{"compound": "mercury cadmium palladium telluride (Hg7Cd24PdTe32)", "space_group": "Cmm2", "method": "r2SCAN+rVV10", "volume [Å³/atom]": 34.4}
{"compound": "ZnAl2O4 spinel", "space_group": "Fd-3m", "method": "r2SCAN+U", "bulk modulus [GPa]": 213, "experimental value": "bulk modulus = 201.7 GPa (normal spinel, high-pressure powder X-ray diffraction)"}
{"compound": "ordered In0.0625Al1.9375GeTe", "space_group": "P2", "method": "HSEsol", "volume [Å³/atom]": 26.4}
{"compound": "AlCdSbTe", "space_group": "R3m", "method": "hybrid DFT (HSE06)", "calculated least direct gap [eV]": 1.70, "density [g/cm³]": 5.05, "energy above competing phases [meV/atom]": 21}
{"compound": "lanthanum vanadium oxide (LaV3O9)", "space_group": "C2221", "method": "hybrid DFT (HSE06)", "calculated band gap [eV]": 4.14}
{"compound": "Ca2NiWO6", "space_group": "P21/c", "method": "r2SCAN+U+rVV10", "energy of formation [eV/atom]": -2.64}
{"compound": "zinc-blende ZnSe", "space_group": "F-43m", "method": "DFT (r2SCAN)", "net moment [μB/atom]": 0.00}
{"compound": "praseodymium copper silicide (PrCu2Si)", "space_group": "Cmcm", "method": "DFT (r2SCAN)", "remark": "4f moments left out", "net moment [μB/atom]": 0.00}
{"compound": "luzonite Ga0.75Al0.25As", "space_group": "P-43m", "method": "hybrid DFT (HSE06)", "calculated band gap [eV]": 1.67, "experimental value": "Ga0.75Al0.25As (alloy, F-43m): band gap = 1.81 eV (film, 300 K, direct, reflectivity)"}
{"compound": "delafossite ScAgO2", "method": "G0W0 with spin-orbit coupling", "calculated band gap [eV]": 3.69, "experimental value": "optical gap = 3.8 eV (powder, diffuse reflectance)"}
{"compound": "KNaTiO3", "space_group": "C2/c", "method": "r2SCAN+rVV10", "volume [Å³/atom]": 14.0}
{"compound": "SnNaSbTe3", "space_group": "Imm2", "method": "r2SCAN+rVV10", "volume [Å³/atom]": 30.9}
{"compound": "Pd6BiSb", "space_group": "Pmma", "method": "DFT (r2SCAN)", "net moment [μB/atom]": 0.00}
{"compound": "Th2S3-type Ti2O3", "system": "start: r²SCAN", "method": "G0W0 from r2SCAN", "least direct gap by G0W0 from r2SCAN [eV]": 0.70, "excess of the least direct gap over the band gap by G0W0 from r2SCAN [eV]": 0.08}
{"compound": "HfZrO4", "space_group": "P21/c", "method": "the RPA on formation and cohesion (on r2SCAN's orbitals)", "remark": "from hcp Zr", "formation energy by the RPA [eV per atom]": -3.68}
{"compound": "bismuth telluride (Bi2Te3)", "space_group": "C2/m", "system": "interstitial H (H_i)", "method": "a hydrogen-like model (on r2SCAN+rVV10's band mass)", "remark": "a hydrogen-like estimate", "defect's deepest level, from the nearer band edge [eV]": 0.00, "defect's donor level, below the conduction-band bottom [eV]": 0.00}
{"compound": "tantalum gold sulfide (Ta14AuS2)", "space_group": "R-3", "method": "DFT (r2SCAN)", "shear modulus [GPa]": 97, "Young's modulus [GPa]": 253}
{"compound": "neodymium magnesium nickel hydride (NdMgNi4H4)", "space_group": "Pmn21", "method": "DFT (r2SCAN)", "bulk modulus [GPa]": 119}
{"compound": "intermetallic Hf3TaGa2", "space_group": "Fmm2", "system": "(010) surface plane", "method": "DFT (r2SCAN)", "surface energy [J/m2]": 2.47}
{"compound": "thallium molybdenum selenide (TlMo3Se3)", "space_group": "P63/m", "system": "(11-20) surface plane", "method": "DFT (r2SCAN)", "surface energy [J/m2]": 0.18}
{"compound": "Ne63Cl", "space_group": "Fm-3m", "method": "rev-vdW-DF2", "density [g/cm³]": 1.51, "energy above competing phases [meV/atom]": 26, "states at Fermi level [per eV per atom]": 0.24}
{"compound": "intermetallic TiCuGa2", "space_group": "P4/mmm", "method": "DFT (r2SCAN)", "shear modulus [GPa]": 75, "Young's modulus [GPa]": 190}
{"compound": "Ti2Ge", "space_group": "P63/mmc", "system": "(11-20) surface", "method": "DFT (r2SCAN)", "surface energy [J/m2]": 1.73}
{"compound": "titanium boride (Ti3B2)", "space_group": "P4/mbm", "method": "DFT-PBEsol", "shear modulus [GPa]": 127, "Young's modulus [GPa]": 312}